DFT results

Within r²SCAN+U, K₂CuCrF₆ (Fm3̄m) is found to have a magnetic moment of 0.00 μB/atom.

Mn₃CrPN₅ (P2₁) was studied in r²SCAN, where its magnetic moment equals 0.20 μB/atom.

BaOs₂O₆ (I4₁22) was studied in r²SCAN, where its largest atomic moment equals 1.11 μB, its magnetisation equals 0.00 T and its lead of parallel spins over the best other order equals -201.2 meV per magnetic atom.

RbCoO2 (I-42d) was studied in r²SCAN+U, where its volume equals 16.8 Å³/atom.

Within r²SCAN, K₃RuO₄ (P1̄) is found to have a largest atomic moment of 0.47 μB, a magnetisation of 0.00 T and a lead of parallel spins over the best other order of -1.4 meV per magnetic atom.

NaYW₂O₈ (I4̄) was studied in HSE, where its computed least direct gap equals 5.46 eV.

Within DD-r²SCANH with spin-orbit coupling, Na2PdS2 (Cmc21) is found to have a computed band gap of 2.39 eV.

Cs₂NaAcI₆ (P2₁/c) was studied in r²SCAN+rVV10, where its volume equals 45.7 Å³/atom.

Within r²SCAN, GdV₂Fe₄Ga₆ (Immm) is found to have a magnetic moment of 0.19 μB/atom.

Within GGA-PBE, Sr₂GeSe₄ (Ama2) is found to have a volume of 30.0 Å³/atom. As measured, it has a volume of 28.70 Å³/atom (diffraction).

LiMnFeF6 (P321) was studied in r²SCAN+U, where its magnetic moment equals 0.00 μB/atom.

AuCd (I213) was studied in r²SCAN, where its density equals 13.60 g/cm³, its energy above competing phases equals -3 meV/atom, its cohesive energy equals 2.46 eV/atom and its states at Fermi level equals 0.25 per eV per atom. As measured, AuCd (trigonal, P31m) has a density of 14.02 g/cm³ (298 K, X-ray density, X-ray diffraction).

Within r²SCAN+rVV10, hexagonal yttrium trihydroxide is found to have a density of 3.91 g/cm³, an energy above competing phases of -28 meV/atom and a cohesive energy of 4.99 eV/atom. In the lab, it shows a density of 3.81 g/cm³ (hexagonal).

Within r²SCAN+rVV10, NaSrP (P6̄2m) is found to have a magnetic moment of 0.00 μB/atom.

Ba2CaBiO6 (Fm-3m) was studied in r²SCAN, where its largest atomic moment equals 0.17 μB, its magnetisation equals 0.07 T, its size of the spin polarisation at Fermi level equals 100 % and its lead of parallel spins over the best other order equals 9 meV per magnetic atom.

Within HSE, ordered Hg₀.₅Cd₀.₅F₂ (I4₁/amd) is found to have a computed band gap of 3.63 eV.